1. Ge1 Mn1 Nd1 in P4/nmm, no. 129: PBEsol+DMFT (remark: not the ground state; 4f levels left out) calculated bandgap 0.0 eV
2. B2 W1 in R-3m, no. 166: r2SCAN+SOC calculated bandgap 0.0 eV; vs measured: B2 W1 (P63/mmc): band gap = 0 eV (metallic, no gap)